Computed values

LAK predicts that PbHgSe2 (No. 166) (under an applied pressure of 6 GPa) (remark: doubtful: so small a gap may close between the k-points) has a calculated electronic band gap of 0.03 eV.

DFT (PBEsol) gives NbN (niobium nitride) (No. 109) a calculated electronic band gap of 0.25 eV. In experiments on NbN (Fm-3m), the band gap is 0 eV (a metal, no gap).

AM05 predicts that Mg3Cd4S2Se5 (R3m) (on the lattice of Mg3Zn4S2Se5) has a calculated electronic band gap of 1.28 eV.

PBE+U predicts that GeTi2O6 (No. 21) has a calculated electronic band gap of 4.01 eV.

PBE0 predicts that Sc2BiAlO6 (No. 146) ([0001] axis strained uniaxially by +2%) has a calculated electronic band gap of 4.42 eV.

PBEsol+SOC gives LaAlGe (lanthanum aluminum germanide) (No. 187) (same cell size and shape as LaGaGe) a calculated electronic band gap of 0.00 eV. As measured, unstrained LaAlGe (I41md) has a band gap of 0 eV (a metal, no gap).

PBEsol+D3(BJ) gives CdSnF6 (No. 148) a calculated electronic band gap of 3.76 eV.

GW (G₀W₀@PBEsol) predicts that matlockite-type bismuth oxychloride has a calculated electronic band gap of 3.59 eV. Measurements on BiOCl (P4/nmm) find a band gap of 3.44 eV.

GW (G₀W₀@PBE) predicts that Ge2Sc2Te5 (No. 164) (ε_biax = +2% in the (0001) plane) has a calculated electronic band gap of 1.00 eV.

DFT (PBEsol) predicts that Ag2CdSiSe4 (No. 40) (remark: doubtful: the gap is so narrow that the bands may be crossed or inverted) has a calculated electronic band gap of 0.14 eV.

PBE0@PBE gives Cs2GeF6 (cesium hexafluorogermanate) (No. 225) a calculated electronic band gap of 9.44 eV.

r2SCAN0 predicts that SrHfSb2Te2 (P4mm) has a calculated electronic band gap of 0.00 eV.

r2SCAN meta-GGA predicts that CsCu2I3 (No. 63) (under biaxial strain of +2.25% in the (010) plane, other dimensions fixed) has a calculated electronic band gap of 2.53 eV.

vdW-DF predicts that Ta (tantalum) (No. 225) has a calculated electronic band gap of 0.00 eV. Experiment gives Ta (Im-3m) a band gap of 0 eV (a metal, no gap).

HSE06@PBE predicts that BaFBr (No. 129) (same cell size and shape as BaFCl) has a calculated electronic band gap of 5.90 eV. In the lab, unstrained BaFBr (P4/nmm) shows an optical gap of 7.6 eV (excitation spectrum threshold).

PBE0 gives InAl2Sb3 (P3m1) a calculated electronic band gap of 1.75 eV.

HSE06@PBE gives Ge5SSe2Te2 (Cm) a calculated electronic band gap of 0.51 eV.

PBE0@PBE gives an atomically thin sheet of Al2SeS a calculated electronic band gap of 3.49 eV.

DFT (PBEsol) predicts that Hg2SeTe (No. 3) has a calculated electronic band gap of 0.37 eV.

DFT (PBE) gives an atomically thin sheet of BiSbSTe2 (in-plane ε_xx = ε_yy = +3%) a calculated electronic band gap of 0.57 eV.

HSE06 hybrid DFT predicts that HfZnO3 (R32) (+0.75% uniaxial strain along [0001]) has a calculated electronic band gap of 5.20 eV.

DFT (PBEsol) predicts that Ta6SnGe (No. 200) (ε_biax = +1.5% in the (001) plane) has a calculated electronic band gap of 0.00 eV.

LAK predicts that P2Se5 (phosphorus pentaselenide) (No. 43) has a calculated electronic band gap of 1.02 eV.

HSE06@PBE predicts that CdZn5S4Se2 (No. 156) (+1.6% strain along [1-100], no Poisson relaxation) has a calculated electronic band gap of 2.19 eV.

rev-vdW-DF2 predicts that Ge8SSe7 (No. 6) (ε_biax = +1.2% in the (001) plane) has a calculated electronic band gap of 0.94 eV.

HSEsol gives an atomically thin sheet of MoTe2 (molybdenum ditelluride) a calculated electronic band gap of 1.72 eV.

r2SCAN+D3(BJ) predicts that 2H-copper gallium oxide (No. 194) (ε_biax = +1% in the (0001) plane) has a calculated electronic band gap of 1.32 eV. Measurements on unstrained CuGaO2 (delafossite) find an optical gap of 3.6 eV (direct absorption edge).

DFT-LDA gives IrPt2NiSi4 (No. 6) (under biaxial strain of +3% in the (100) plane, other dimensions fixed) a calculated electronic band gap of 0.00 eV.

HSE06@PBE gives Ag3Cl2F (No. 139) a calculated electronic band gap of 2.04 eV.

LDA (VWN) predicts that MgSnO2 (No. 99) has a calculated electronic band gap of 1.45 eV.

MS2 predicts that B3As2Sb (No. 156) (-2.4% strain along [0001], no Poisson relaxation) has a calculated electronic band gap of 0.98 eV.

DFT-LDA predicts that CoPd2NiGe4 (No. 6) ([001] axis strained uniaxially by -0.75%) has a calculated electronic band gap of 0.00 eV.